DFT results

Al(AsF6)F2 in P-1 | diffusion Monte Carlo on cohesion (with LDA's fixed nodes, against r2SCAN) | cohesive energy correction ΔE_coh from diffusion quantum Monte Carlo 0.02 eV/atom
Ga2Al3O8 in C2/m | DFT (r2SCAN) | ΔHf -2.62 eV/atom
La12CoNi6 in Im-3 | DFT (r2SCAN) | ΔHf -0.15 eV/atom
Li2BeTiO4 in I-4 | DFT (r2SCAN) | shear modulus 53 GPa | Young's modulus 136 GPa
BiAuO(SO4) in P21/c | r2SCAN+rVV10 | mean atomic volume 14.9 Å^3/atom
S4O4 in Immm | r2SCAN+rVV10 | ΔHf -0.60 eV/atom
Fe3Ge in Immm | DFT (r2SCAN) | largest local moment 2.75 μ_B | saturation magnetization 1.85 T | magnitude of the spin polarization at the Fermi level 31 % | energetic preference for ferromagnetism over the lowest-lying alternative ordering 85 meV per magnetic atom; vs measured: Fe3Ge (Pm-3m): ordered moment = 2.2 μB (for Fe, by magnetisation measurements); Fe3Ge (hexagonal DO19, P63/mmc): saturation moment per atom = 1.637 μB (5 K, VSM magnetometry)
GaNb3N6 in Pna21 | DFT (r2SCAN) | mean atomic volume 11.8 Å^3/atom